PBE gives MnPtNi$_2$ (Pmm2) (+2% biaxial strain in the (001) plane) a density of electronic states g(E) within roughly 0.2 eV on either side of the Fermi level of 1.005 states/eV per atom, an average electron speed at the Fermi level of 2.521 10⁵ m/s, a spin polarisation in the vicinity of the Fermi level of -28.04 % and a maximum local spin moment of 3.511 Bohr magnetons.

PET-OMat-S (machine-learned potential) predicts that InGaP$_2$ (P3m1) has a mean atomic volume of 24 Å^3/atom.

PBE gives rutile germania an orientationally averaged effective hole mass (harmonic average) of 1.315 m_0.

PBE gives Sr$_2$Zn$_5$Cd$_5$ (P$\bar{6}$m2) a mean atomic volume of 23 Å^3/atom.

PET-OMat-S (machine-learned potential) gives Mn2SSe (P3m1) (remark: not the ground state) a C$_{44}$ of 16.06 GPa, a Poisson's ratio ν$_H$ in the Hill approximation of 0.344, a polycrystalline P-wave velocity of 4.476 km s⁻¹, a v$_t$ (polycrystal) of 2.185 km s⁻¹ and an elastic-constant Debye temperature T$_D$ of 252.3 K.

PBE gives HfTiGeSi$_3$ (C2) (+2.4% biaxial strain in the (001) plane) a unit cell dimension a of 5.109 Å, a lattice constant b of 8.761 Å, a unit-cell parameter c of 5.072 Å, a density ρ of 6.493 g/cc, a mean distance to the closest neighbouring atom of 2.625 Å and a shortest Ge–X distance (X in the first shell) of 2.618 Å.

In the lab, unstrained Cs (Im-3m) shows a volume of 111.66 Å³/atom (78 K, diffraction). PBEsol gives bcc cesium (+1.5% biaxial strain in the (111) plane) a mean atomic volume of 110 Å^3/atom.

PET-OMat-S (machine-learned potential) gives CdGeNP (P3m1) a bulk elastic modulus of 75 GPa.

PBEsol gives MnPtNi6 (Fm-3m) (+0.75% uniaxial strain along [001]) a magnetic moment of 0.9 μ_B/atom.

Experiment gives unstrained PbZrO3 (Amm2) a volume of 14.36 Å³/atom (diffraction). LDA gives PbZrO$_3$ (PZO) (Amm2) (+1% biaxial strain in the (001) plane) a mean atomic volume of 14 Å^3/atom.

When NaF (Fm-3m) is measured, the bulk modulus is 45.7 GPa. PET-OMAD-S (machine-learned potential) predicts that villiaumite (sodium fluoride) has a bulk elastic modulus of 46 GPa.

PBE predicts that TaAlN2 (P-3m1) has a formation enthalpy of -0.9 eV atom⁻¹.

r²SCAN gives LaBiFe2O6 (R3) (+0.8% biaxial strain in the (0001) plane) a maximum local spin moment of 3.933 Bohr magnetons, an energy relative to the unstrained structure of 1.688 meV/atom and a ⟨σ$_∥$⟩ (tension positive) of 2.699 GPa.

optB86b-vdW gives GeSiCSn (R3m) a density of electronic states g(E) within roughly 0.2 eV on either side of the Fermi level of 0.389 states/eV per atom and an average electron speed at the Fermi level of 7.811 10⁵ m/s.

PBEsol gives Pt$_2$AgCu$_3$ (Pm) (on the lattice of Ni2AgCu3) a density of electronic states g(E) within roughly 0.2 eV on either side of the Fermi level of 0.302 states/eV per atom.

HSE06@PBE gives an isolated sheet of MoSe$_2$ (molybdenum diselenide) (-1.2% uniaxial strain in its plane, at right angles to a shortest lattice vector) a theoretical E$_g$ of 2.0 eV.

PBE predicts that Ag$_3$AsO$_4$ (silver(I) arsenate) (P$\bar{4}$3n) (on the lattice of Ag3PO4) has a mean distance to the closest neighbouring atom of 1.953 Å.

PBEsol predicts that Si$_2$GeO$_6$ (C222) (+2.4% uniaxial strain along [100]) has a mean atomic volume of 15 Å^3/atom.

PET-OMAD-S (machine-learned potential) predicts that SiPdGe (P31m) has a bulk elastic modulus of 109 GPa.

MACE-MPA-0 (machine-learned potential) predicts that 14H-silicon carbide (-0.8% biaxial strain in the (0001) plane) has an energy relative to the unstrained structure of 2.432 meV/atom and a ⟨σ$_∥$⟩ (tension positive) of -4.661 GPa.

TPSS predicts that VMn (Pm$\bar{3}$m) (+1.8% shear strain between [001] and [110]) has an average electron speed at the Fermi level of 5.510 10⁵ m/s, an energy relative to the unstrained structure of 1.304 meV/atom and a shear stress component of 1.951 GPa.

CHGNet 0.3.0 (machine-learned potential) predicts that half-Heusler MgNiBi (at 1 GPa) has a mean atomic volume of 20 Å^3/atom.

r²SCAN gives LaAu$_2$ (Imma) a mean atomic volume of 24 Å^3/atom.

LDA predicts that CrMnSe$_2$ (P4/mmm) has a density of electronic states g(E) within roughly 0.2 eV on either side of the Fermi level of 0.706 states/eV per atom, an average electron speed at the Fermi level of 5.070 10⁵ m/s, a spin polarisation in the vicinity of the Fermi level of -1.94 % and a maximum local spin moment of 3.571 Bohr magnetons.

PBEsol predicts that MgZnSe$_2$ (R$\bar{3}$m) has a lowest zone-center optical phonon frequency (negative if imaginary) of 56.41 cm-1.

GW (G0W0 from PBE) predicts that ScCu$_2$GaO$_4$ (P$\bar{3}$m1) (at 6 GPa) has a theoretical direct band gap of 3.122 eV.

Experiment gives unstrained WO3 (P21/c) an electron mass of 0.9 m_e (298 K, approximate value). r²SCAN gives WO3 (Pm-3m) (-1% uniaxial strain along [110]) (remark: doubtful) an electron effective mass of 0.26 m_0.

LDA gives TiVO4 (P21/c) (+0.5% biaxial strain in the (001) plane) a longest O–X distance (X = first-shell neighbor) of 1.952 Å and a strain perpendicular to the (001) plane of -0.396 %.

r²SCAN predicts that Pd$_3$Cu (Cmmm) (remark: doubtful) has an average electron speed at the Fermi level of 3.545 10⁵ m/s.

revTPSS gives LuGa$_2$AlO$_6$ (R3) an orientationally averaged effective hole mass (harmonic average) of 1.903 m_0.

PBE gives HfZr$_3$O$_8$ (P$\bar{4}$m2) (+0.8% biaxial strain in the (001) plane) an electron effective mass of 0.85 m_0.

SevenNet-0 (machine-learned potential) predicts that AuBiSe$_2$ (P3m1) (remark: doubtful: it relaxed to a cell whose proportions differ from the given one's by over 8%) has a mean atomic volume of 30 Å^3/atom.